Calculations on TiO₂ (Fd3̄m) (+2.4% (001) biaxial strain) with LAK yield a volume of 25.1 Å³/atom. In experiments on unstrained TiO2 (P42/mnm), the volume is 10.41 Å³/atom (diffraction).